Simulation summary

1. ordered Ta₀.₅Nb₀.₅C (space group R3̄m, no. 166): PBEsol near-Fermi-level density of states (DOS, window half-width ≈ 0.4 eV) 0.330 states/eV per atom
2. manganese copper antimonide (MnCu₇Sb₄) (space group Amm2, no. 38): PET-OMat-S (machine-learned potential) compression modulus 93 GPa
3. delta-molybdenum mononitride (space group P6₃mc, no. 186), +1.6% biaxial strain in the (0001) plane: PBEsol near-Fermi-level density of states (DOS, window half-width ≈ 0.4 eV) 0.388 states/eV per atom, elastic strain energy 9.479 meV atom⁻¹, average in-plane stress (tensile positive) 9.593 GPa
4. molybdic oxide (MoO₃) (space group Cmcm, no. 63), at 2 GPa: rev-vdW-DF2 (remark: doubtful: the gap is so narrow that the bands may be crossed or inverted) calculated minimum vertical band gap 0.904 eV; vs experimental value: MoO3 (orthorhombic alpha-MoO3, Pnma): smallest direct gap = 3.2 eV (nanostructure, diffuse reflectance spectroscopy)
5. B₂NAs (space group P6̄m2, no. 187): rev-vdW-DF2 (remark: doubtful) ΔH_f 0.62 eV/atom
6. VTi₂C₂N (space group P3̄m1, no. 164): PET-OMAD-S (machine-learned potential) (remark: without LO-TO splitting) highest optical phonon frequency at Γ 705 1/cm
7. BiSbSe3, sheet, +2% biaxial strain in its plane: HSEsol E_vac − E_CBM 5.38 eV
8. InSc2N3 (space group P3m1): PET-OMAD-S (machine-learned potential) average volume per atom 14.6 A^3/atom